{"formula": "Zn2LaSi2N", "sg": "Cmmm", "case": "with the lattice vectors of LaMn2Si2N", "xc": "PBEsol", "density of states within about 0.4 eV of the Fermi level [states/eV per atom]": 0.418}
{"formula": "C20H12N4S4", "sg": "C2/c", "xc": "GW (G0W0 from r2SCAN)", "calculated band gap [eV]": 2.70}
{"formula": "K3RbMgP2", "sg": "R3m", "xc": "PBEsol", "volume [Å³/atom]": 36.7}
{"formula": "CO2", "sg": "P42/mnm", "case": "at 2 GPa", "observed": "CO2 (alpha-CO2 (cubic), Pa-3): highest zone-centre phonon 2344 cm⁻¹ (film, 65 K, infrared transmission spectroscopy)", "xc": "HSE06+D3", "remark": "without LO-TO splitting", "top optical phonon [cm-1]": 2436}
{"formula": "RuTaGe", "sg": "P-6m2", "xc": "LDA", "density of states within about 0.2 eV of the Fermi level [states/eV per atom]": 0.475, "mean Fermi velocity [10⁵ m/s]": 6.088}
{"formula": "AuV", "sg": "Pm-3m", "xc": "WC", "remark": "doubtful", "density of states within about 0.2 eV of the Fermi level [states/eV per atom]": 0.948}
{"formula": "Sr3MoO6", "sg": "C2/m", "case": "-1.5% uniaxial strain along [010]", "xc": "evGW0@r2SCAN", "calculated band gap [eV]": 4.22}
{"formula": "RbTe", "sg": "Pbam", "case": "uniaxial strain ε = +2.4% along [100]", "xc": "PBEsol", "volume [Å³/atom]": 38.5}
{"formula": "NiCo4", "sg": "Immm", "case": "-2% equibiaxial strain in (100)", "xc": "PET-OMat-S (machine-learned potential)", "energy relative to the unstrained cell [meV/atom]": 10.02, "mean in-plane stress, positive in tension [GPa]": -7.331}
{"formula": "Sn2PbTe3", "sg": "P-3m1", "xc": "vdW-DF2", "lowest optical phonon at the zone centre (negative if imaginary) [cm⁻¹]": -56.54}
{"formula": "Ga3PAsSb", "sg": "P3m1", "xc": "PET-OMat-S (machine-learned potential)", "shear modulus (Hill average) [GPa]": 33.67, "Young's modulus (Hill average) [GPa]": 83.93, "elastic constant C11 [GPa]": 102.4, "elastic constant C12 [GPa]": 31.11, "elastic constant C13 [GPa]": 29.11, "elastic constant C33 [GPa]": 112.8}
{"formula": "Y2Mo2O7", "sg": "Fd-3m", "case": "at 10 GPa", "xc": "r2SCAN", "density of states within about 0.4 eV of the Fermi level [states/eV per atom]": 0.215, "spin polarisation near the Fermi level [%]": 99.85, "largest spin moment on one atom [μB]": 1.748}